Computed values

## Zn3HgS3Te [Cm, no. 8], uniaxial [001] strain of -0.75%
HSE06+D3(BJ)-ATM results
theoretical smallest direct gap: 0.989 eV

## Na2Sb2O3Se [Imm2, no. 44]
DFT-PBE results
theoretical smallest direct gap: 1.258 eV

## Ga2PSb [P-4m2, no. 115], +1.5% equibiaxial strain in (001)
DFT-PBEsol results
remark: doubtful: the gap is so narrow that the bands may be crossed or inverted
theoretical smallest direct gap: 0.070 eV

## CdSiNSb [P3m1, no. 156], 1 GPa
PBE0 results
theoretical smallest direct gap: 0.863 eV

## MgCd2Te3 [P3m1]
HSE06@PBE results
theoretical smallest direct gap: 1.809 eV

## magnesium zinc telluride MgZnTe2 [P-4m2, no. 115]
DFT-PBE results
theoretical smallest direct gap: 1.508 eV

## Zr2HfSiO8 [I-4, no. 82], using the HfZr2TiO8 cell parameters
DFT-PBE results
theoretical smallest direct gap: 4.033 eV

## Ge2Bi2Te5 [Cm], +2% biaxial strain in the (100) plane
PBE0@PBE results
remark: doubtful: the step to a band edge, which was taken from another method's bands, may not hold here
theoretical smallest direct gap: 1.276 eV

## PbF2 [Fm-3m], +1.5% biaxial strain in the (111) plane
LAK results
theoretical smallest direct gap: 5.164 eV
measured: unstrained PbF2 (cubic, Fm-3m): band gap = 5.0 eV

## cadmium zinc oxide CdZn2O3 [Cm, no. 8]
PBE+D3 results
theoretical smallest direct gap: 0.388 eV

## monoclinic HfO2 [P21/c], +2.4% uniaxial strain along [010]
HSE06+D3(BJ) results
theoretical smallest direct gap: 5.742 eV
measured: unstrained HfO2 (monoclinic, P21/c): smallest direct gap = 5.61 eV (powder, 300 K, diffuse reflectance)

## Al3NP2 [C222, no. 21]
PBE0 results
remark: doubtful: the step to a band edge, which was taken from another method's bands, may not hold here
theoretical smallest direct gap: 1.741 eV